Computed values

## Tl2TeBr6 (P4/mnc, tetragonal)
r2SCAN results
volume: 33.9 Å³ per atom
expt.: volume = 33.10 Å³/atom (diffraction)

## IrS2 (iridium disulfide) (Pnma, orthorhombic), structure relaxed at the r²SCAN level
DD-r²SCANH with spin-orbit coupling results
calculated band gap: 0.94 eV
expt.: optical gap = 0.9 eV (300 K, direct)

## Ge (germanium), structure relaxed at the r²SCAN level
r²SCAN with independent particles and HSE06's gap results
remark: at long wavelengths
refractive index: 3.91
birefringence: 0.000
expt.: refractive index = 4 (diamond, 298 K)

## zircon-type erbium orthovanadate
r²SCAN+D4 results
isotropic shear modulus: 58.0 GPa
isotropic Young's modulus: 154 GPa
isotropic Poisson's ratio: 0.332
elastic constant C11: 281 GPa
elastic constant C12: 56.1 GPa
elastic constant C13: 94.4 GPa
expt.: C11 = 256.6 GPa (Brillouin scattering), C12 = 53 GPa (Brillouin scattering), C13 = 79 GPa (Brillouin scattering)

## infinite-layer NiLaO2
r²SCAN0 results
lattice constant a: 3.961 Å
lattice constant c: 3.344 Å
expt.: a = 3.958, c = 3.363 Å (infinite-layer tetragonal, 300 K, powder XRD)

## Cu3Ba2NaS5 (C2/m, monoclinic)
revPBE+D3 results
volume: 20.3 Å³ per atom
expt.: volume = 21.12 Å³/atom (150 K, diffraction)

## olivine cobalt orthosilicate
vdW-DF-cx results
lattice constant a: 9.952 Å
lattice constant b: 5.860 Å
lattice constant c: 4.850 Å
expt.: a = 10.286, b = 5.987, c = 4.779 Å (2 K, diffraction, on the paper's own axes)

## cubic BaSnO3 (Pm-3m)
PBE0 results
Debye temperature: 517 K
expt.: Debye temperature = 522 K (ceramic, from elastic constants, 95% dense, ultrasonic pulse-echo)

## YB4 (yttrium tetraboride) (P4/mbm, tetragonal)
vdW-DF-cx results
energy of formation: -0.64 eV per atom
expt.: formation enthalpy = -261.7 kJ/mol (UB4 type, 298 K, reaction calorimetry with Pt)

## Cs4GeP4Se12 (Pca21, orthorhombic), geometry optimized at the r²SCAN+rVV10 level
TASK results
calculated least direct gap: 2.02 eV

## ZnNa2Ge2Se6 (I4/mcm, tetragonal)
vdW-DF-cx results
lattice constant a: 7.724 Å
lattice constant c: 18.716 Å
expt.: a = 7.757, c = 18.734 Å (293 K, diffraction)

## cubic BTO
LDA results
isotropic shear modulus: 125 GPa
isotropic Young's modulus: 309 GPa
isotropic Poisson's ratio: 0.237
elastic constant C11: 349 GPa
elastic constant C12: 119 GPa
elastic constant C13: 119 GPa
expt.: Young's modulus = 120 GPa (cubic, ceramic, above Tc), C11 = 214 GPa (cubic), C12 = 140 GPa (cubic); BaTiO3 (P4mm): shear modulus = 37 GPa (298 K); BaTiO3 (tetragonal, P4mm): Poisson's ratio = 0.332 (293 K, polycrystal average from single-crystal data)

## BaSn2S5 (Pccn)
HSEsol results
calculated band gap: 2.58 eV
expt.: BaSn2S5 (orthorhombic): band gap = 2.35 eV (single crystal, approximate value)

## L12 IrMn3
revTPSS results
spin moment of Mn: 2.71 μB
expt.: ordered moment = 2.6 μB (L12 (AuCu3 type), for Mn)

## ordered Ba0.5Sr0.5TiO3 (Fm-3m, cubic)
PBE results
calculated least direct gap: 1.81 eV
expt.: Ba0.5Sr0.5TiO3 (alloy, Pm-3m): smallest direct gap = 3.96 eV (film, optical transmittance)

## CdSc2S4 (Fd-3m), on the r2SCAN structure
DD-RSH-CAM with spin-orbit coupling results
calculated least direct gap: 2.44 eV
expt.: optical gap = 2.3 eV (spinel, optical absorption)

## CuLa3GeSe7 (P63, hexagonal)
HSE06+D3 results
volume: 24.3 Å³ per atom
expt.: volume = 25.46 Å³/atom (diffraction)

## cementite (iron carbide)
LDA results
lattice constant a: 4.823 Å
lattice constant b: 6.499 Å
lattice constant c: 4.290 Å
expt.: a = 5.09 Å (oP16, on the paper's own axes)

## YAG (YAG) (Ia-3d, cubic)
PBE results
lattice constant a: 12.109 Å
expt.: a = 12.01 Å (garnet, 298 K)

## InRbS2 (C2/c, monoclinic), geometry optimized at the r²SCAN+rVV10 level
r²SCAN0 results
calculated least direct gap: 4.25 eV

## tetragonal zircon BVO
PBE0 results
energy of formation: -1.99 eV per atom

## ScGdS3 (Pnma, orthorhombic), structure relaxed at the r²SCAN level
r²SCAN with independent particles and HSE06's gap, where absorption reaches 1 per μm results
remark: by direct transitions alone, 0.26 eV above the indirect gap
calculated optical gap: 3.05 eV
expt.: band gap = 2.1 eV (optical band gap)

## AlB2-type chromium diboride
r²SCAN+D3 results
isotropic shear modulus: 207 GPa
isotropic Young's modulus: 480 GPa
isotropic Poisson's ratio: 0.161
elastic constant C11: 636 GPa
elastic constant C12: 93.2 GPa
elastic constant C13: 73.4 GPa
expt.: shear modulus = 175 GPa (single crystal, 300 K, rectangular parallelepiped resonance), Young's modulus = 540 GPa, Poisson's ratio = 0.206 (single crystal, 300 K, rectangular parallelepiped resonance), C11 = 583.7 GPa (single crystal, 300 K, rectangular parallelepiped resonance), C12 = 117.3 GPa (single crystal, 300 K, rectangular parallelepiped resonance), C13 = 119.7 GPa (single crystal, 300 K, rectangular parallelepiped resonance)

## V4Ba3O13 (C2/c, monoclinic)
PBE0 results
static permittivity: 10.2
expt.: static permittivity = 9.6 (polycrystal, microwave dielectric measurement)

## monoclinic chromium(II) sulfide
r²SCANh results
calculated band gap: 1.42 eV

## InCsTe2 (C2/c, monoclinic)
BLYP results
energy of formation: -0.83 eV per atom

## TiRh (P4/mmm)
revPBE+D3 results
longitudinal speed of sound: 5.82 km/s
transverse speed of sound: 2.66 km/s
Debye temperature: 369 K
expt.: TiRh (phase not stated): Debye temperature = 383 K (calorimetric)

## pseudo-hollandite Cr5TlSe8
optB86b-vdW results
energy of formation: -0.53 eV per atom

## La2O2(SO4) (lanthanum oxysulfate) (C2/c, monoclinic)
LAK results
calculated band gap: 5.37 eV
expt.: band gap = 5.3 eV (monoclinic)

## VCu2RbS4 (Ama2, orthorhombic)
HSEsol results
volume: 22.4 Å³ per atom
expt.: volume = 22.71 Å³/atom (293 K, diffraction)

## antifluorite dipotassium oxide
PET-MAD (a learned potential that was trained on r²SCAN), at its own relaxed structure and not DFT's results
energy of formation: -1.18 eV per atom
expt.: formation enthalpy = -363 kJ/mol, or -1.25 eV/atom (cubic)

## KFeO2 (potassium ferrite) (Pbca, orthorhombic)
vdW-DF3-opt2 results
remark: in its own antiferromagnetic order
net moment: 0.00 μB per atom